DFT results

Task: estimate the DFT (PBE) result for Si3N4 [Fd-3m] (on the lattice of Ge3N4).
Answer: effective mass of electrons 0.39 m₀
Measurements on Si3N4 (amorphous) find an electron mass of 0.5 m_e (film, approximate value).

Task: estimate the MACE-MPA-0 (machine-learned potential) result for WCo3PtFe3 [P-4m2].
Answer: isotropic shear modulus μ (Hill approximation) 79.42 GPa, VRH Young's modulus 209.4 GPa, single-crystal elastic constant C11 241.0 GPa, single-crystal elastic constant C12 180.3 GPa, single-crystal elastic constant C13 154.0 GPa and single-crystal elastic constant C33 272.9 GPa

Q: What does DFT (PBEsol) give for TaNbRu2 [P4mm] (+3% biaxial strain in the (110) plane)?
A: The V/N is 16 Å3/atom.

Task: estimate the DFT (PBEsol) result for BeCe2As2Te [P-6m2] (at 6 GPa).
Answer: highest spin magnetic moment among all atomic sites 0.721 μB

Q: What does DFT (PBEsol) give for ε-ZrH2 (at 4 GPa)?
A: The ΔV/V is -2.712 %.

Task: estimate the PET-OMat-S (machine-learned potential) result for Fe2CoPtB2 [Pma2].
Answer: min. optical phonon freq. at Γ (imag. as negative) -125.2 1/cm

Task: estimate the BLYP+D3 result for InAl2Sb3 [P3m1].
Answer: calculated minimum direct band gap 0.368 eV

Task: estimate the DFT (PBE) result for Ga2Al3P5 [I-4m2] (at 6 GPa).
Answer: directional harmonic mean hole mass ⟨1/mh*⟩⁻¹ 0.311 m₀

Task: estimate the LAK result for CoAuAg2 [Pmm2] (on the lattice of IrAuAg2) (remark: doubtful).
Answer: average Fermi velocity 6.554 10⁵ m/s

Task: estimate the DFT (PBE) result for rock-salt NaBr [Fm-3m] (+2% uniaxial strain along [001]).
Answer: mass per unit volume 3.092 g/cm³, ⟨dNN⟩ 3.000 angstrom, shortest Na–neighbor distance in the first coordination shell 3.000 angstrom, longest Na–X distance (X = first-shell neighbor) 3.071 angstrom and average transverse strain -0.385 %
As measured, unstrained NaBr (NaCl type, Fm-3m) has a density of 3.21 g/cm³.

Q: What does SevenNet-l3i5 (machine-learned potential) give for W2CoNiSi2 [R-3m]?
A: The V/N is 15 Å3/atom.

Q: What does DFT (PBEsol) give for Na2GeO3 [Cmc21] (at 15 GPa)?
A: The V/N is 12 Å3/atom.
In the lab, Na2GeO3 (Cmc21) at ambient pressure shows a volume of 13.83 Å³/atom (diffraction).

Task: estimate the RPBE result for SiSn [P-3m1].
Answer: V/N 29 Å3/atom

Task: estimate the GFN1-xTB (tight binding) result for Al3P2As [P3m1] (on the lattice of Ga3P2As).
Answer: isotropic shear modulus μ (Hill approximation) 31.64 GPa, VRH Young's modulus 78.13 GPa, single-crystal elastic constant C11 96.88 GPa, single-crystal elastic constant C12 28.95 GPa, single-crystal elastic constant C13 22.01 GPa and single-crystal elastic constant C33 101.9 GPa

Task: estimate the GW (G0W0@PBE) result for ZnSnO2 [P4mm] (at 6 GPa).
Answer: calculated Eg 1.2 eV

Task: estimate the MACE-MPA-0 (machine-learned potential) result for Cd3CS [Pmmm] (remark: doubtful: it relaxed to a cell whose proportions differ from the given one's by over 8%; without LO-TO splitting).
Answer: highest optical phonon frequency at Γ 569 1/cm

Task: estimate the DFT (PBE) result for BeCdSi2P4 [I-4] (at 4 GPa).
Answer: unit-cell parameter a 5.316 angstrom, lattice parameter c 10.38 angstrom, mass per unit volume 3.413 g/cm³ and ⟨dNN⟩ 2.237 angstrom

Q: What does GFN1-xTB (tight binding) give for 2H-GaP (remark: without LO-TO splitting)?
A: The highest optical phonon frequency at Γ is 314 1/cm.
As measured, GaP (zincblende, F-43m) has a highest zone-centre phonon of 365 cm⁻¹ (quoted experimental phonon frequency).

Task: estimate the r2SCAN+D3(BJ) result for Tl2SbBi [P4/mmm].
Answer: mean density of states in a window of roughly ±0.2 eV centred on EF 0.410 states/eV per atom

Task: estimate the PET-MAD-S 1.6 (machine-learned potential) result for rhombohedral Sb [R-3m] (+0.5% uniaxial strain along [11-20]).
Answer: V/N 32 Å3/atom
Experiment gives unstrained Sb (R-3m) a volume of 30.14 Å³/atom (diffraction).

Q: What does DFT-LDA give for In2SSe2 [P-3m1] (remark: without LO-TO splitting)?
A: The highest optical phonon frequency at Γ is 225 1/cm.

Q: What does SevenNet-l3i5 (machine-learned potential) give for TaPbSe2 [P-6m2] (-2% uniaxial strain along [11-20])?
A: The V/N is 24 Å3/atom.
Measurements on unstrained TaPbSe2 (P-6m2) find a volume of 23.96 Å³/atom (diffraction).

Task: estimate the HSE06 hybrid DFT result for Pb2SnTiO6 [P4/mmm].
Answer: calculated Eg 3.4 eV

Task: estimate the PET-OMat-S (machine-learned potential) result for Bi2RuFeO6 [R3] (+3% biaxial strain in the (0001) plane).
Answer: strain energy per atom 15.42 meV per atom and mean in-plane stress σ∥ (positive = tensile) 6.346 GPa